DFT results

Pb<sub>3</sub>Ge<sub>2</sub>Te<sub>5</sub> (space group R-3m, rhombohedral), (10-10) biaxial strain, ε = +1%
functional: DFT (PBEsol)
strain normal to the (10-10) plane: -0.824 %

Zn<sub>2</sub>LiO<sub>3</sub> (space group C2/c, monoclinic), lattice parameters set to LiMn<sub>2</sub>O<sub>3</sub> values
functional: DFT (PBEsol)
mean distance to the nearest neighbour: 1.998 Å
mean distance from the Zn site to its first shell of neighbours: 2.030 Å

TiCoSi (space group P-62m), -3.6% biaxial strain in the (11-20) plane
functional: DFT (PBE)
remark: doubtful
energy relative to the unstrained cell: 38.91 meV/atom

alpha-GeTe (space group R3m, rhombohedral)
functional: DFT (PBEsol)
elastic constant C33: 57.21 GPa
elastic constant C44: 40.99 GPa
Poisson's ratio (Hill average): 0.200
longitudinal speed of sound in a polycrystal: 3.734 km/s
transverse speed of sound in a polycrystal: 2.286 km/s
elastic Debye temperature: 253.2 K
experiment: Poisson's ratio 0.27 (resonant ultrasound spectroscopy at room temperature), longitudinal speed of sound 3437 m/s, transverse speed of sound 1.8 km/s (polycrystal, resonant ultrasound spectroscopy), Debye temperature 166 K (calorimetric, low-temperature limit)

rutile TiO<sub>2</sub>
functional: GW (G0W0@PBE)
computed smallest direct gap: 3.173 eV
experiment: smallest direct gap 3.2 eV (rutile)

1H-AlCaSi (space group P-6m2, hexagonal), (0001) biaxial strain, ε = +1%
functional: MACE-MPA-0 (machine-learned potential)
volume: 22.7 Å³/atom

rutile GeO2 (space group P42/mnm), +0.75% biaxial strain in the (110) plane
functional: rigid-ion Morse (force field)
volume: 9.5 Å³/atom
experiment: unstrained GeO2 (P42/mnm): volume 9.26 Å³/atom (diffraction)

PdCo (space group P-6m2, hexagonal), -1.2% uniaxial strain parallel to [11-20]
functional: RPBE
net magnetic moment: 1.11 μB/atom
experiment: unstrained PdCo (Fm-3m): saturation moment per atom 1.16 μB (extrapolated to 0 K and infinite field, magnetic induction)

cubic double perovskite TaBiBa<sub>2</sub>O<sub>6</sub>
functional: WC
remark: doubtful: it includes the strain energy of another functional's geometry
formation energy: -2.57 eV/atom

SiGe (space group P-3m1, trigonal)
functional: DFT (PBE)
bulk modulus: 74 GPa

Sn<sub>2</sub>Cu<sub>3</sub>Co<sub>3</sub> (space group R3m, rhombohedral)
functional: DFT-LDA
formation energy: 0.17 eV/atom

AgLi<sub>5</sub>O<sub>2</sub>S (space group P4/mmm, tetragonal)
functional: optB88-vdW
lowest optical phonon at the zone centre (negative if imaginary): 102.8 cm⁻¹

Al<sub>6</sub>Co<sub>5</sub>Pd (space group C2/m, monoclinic)
functional: DFT (PBEsol)
net magnetic moment: 0.08 μB/atom

TiHfO<sub>4</sub> (space group P2<sub>1</sub>, monoclinic)
functional: DFT (PBEsol)
volume: 10.4 Å³/atom

LuGa2AlO6 (space group Cm)
functional: PBE+D3(BJ)
volume: 11.7 Å³/atom

Ni<sub>2</sub>PtZrSi<sub>4</sub> (space group Pm, monoclinic), shear strain of +1.5% between the [010] and [001] directions
functional: r2SCAN meta-GGA
mean distance to the nearest neighbour: 2.361 Å
shortest distance from Si to its first shell of neighbours: 2.250 Å
longest distance from Si to its first shell of neighbours: 2.867 Å

AlSc<sub>4</sub>N<sub>5</sub> (space group Immm, orthorhombic), (001) biaxial strain, ε = +4.5%
functional: HSE03
computed smallest direct gap: 1.749 eV

InBiSe<sub>3</sub>, ultrathin sheet, uniaxial ΔL/L<sub>0</sub> = +1.2% along the in-plane direction orthogonal to a shortest lattice vector
functional: DFT (PBEsol)
electron affinity: 5.00 eV

P<sub>2</sub>WO<sub>8</sub> (space group Pnnm, orthorhombic)
functional: PET-OMat-S (machine-learned potential)
bulk modulus: 101 GPa

AgTiTeSe (space group R3m, rhombohedral), pressurized to 8 GPa
functional: DFT (PBEsol)
computed band gap: 0.00 eV

BiInCu<sub>4</sub> (space group P-6m2, hexagonal)
functional: TPSS
remark: doubtful: it includes the strain energy of another functional's geometry
formation energy: 0.25 eV/atom

K2NiF4-type MnSr<sub>2</sub>O<sub>4</sub>, -1% uniaxial strain parallel to [110]
functional: DFT (PBEsol)
mean electron effective mass: 0.38 m_e

ZrHfPbBaO<sub>6</sub> (space group Pmmm, orthorhombic), (001) biaxial strain, ε = +3%
functional: HSE06@PBE
computed smallest direct gap: 5.052 eV

In<sub>2</sub>NP (space group R3m, rhombohedral), lattice parameters set to In<sub>2</sub>NAs values
functional: DFT (PBE)
mean distance to the nearest neighbour: 2.338 Å
mean distance from the P site to its 4 nearest neighbours: 2.563 Å